First-principles data

According to SOGGA, W5NbTa2 (space group Fmm2, orthorhombic) has a volume of 16.2 Å³ per atom. According to MACE-MPA-0 (machine-learned potential), CoKCs2F6 (space group Fm-3m, cubic) has a volume of 20.7 Å³ per atom. At the r2SCAN+rVV10 level, C6H10Cl4N4Ni (space group P-1, triclinic) shows a volume of 11.8 Å³ per atom. At the MS-B86bl level, Hf2TiSiO8 (space group P2/m) shows a volume of 11.0 Å³ per atom. According to HSE06, Ni2La3S6 (space group I4/mmm, tetragonal) (under biaxial strain of +1.2% in the (001) plane) has a volume of 22.4 Å³ per atom. At the rev-vdW-DF2 level, CuN2 (space group R-3m, rhombohedral) shows a volume of 9.1 Å³ per atom. According to PBEsol, HgRh3La2 (space group R-3m, rhombohedral) has a volume of 19.5 Å³ per atom. According to HSE06, GaInCd2Ag2 (space group Pm, monoclinic) (under biaxial strain of +3.6% in the (001) plane) (remark: doubtful: it relaxed to a cell whose proportions differ from the given one's by over 8%) has a volume of 21.4 Å³ per atom. According to rVV10, C26H26I2N2S3 (space group P-1, triclinic) has a volume of 10.8 Å³ per atom. At the HSE06 level, InRu4Nb3 (space group R-3m, rhombohedral) (under biaxial strain of -0.75% in the (0001) plane) shows a volume of 15.5 Å³ per atom. At the SevenNet-l3i5 (machine-learned potential) level, Zr2Si (space group I4/mcm, tetragonal) shows a volume of 19.5 Å³ per atom. In experiments on it, the volume is 19.39 Å³/atom (diffraction). According to GAM, TaW7 (space group Cmmm) has a volume of 16.1 Å³ per atom.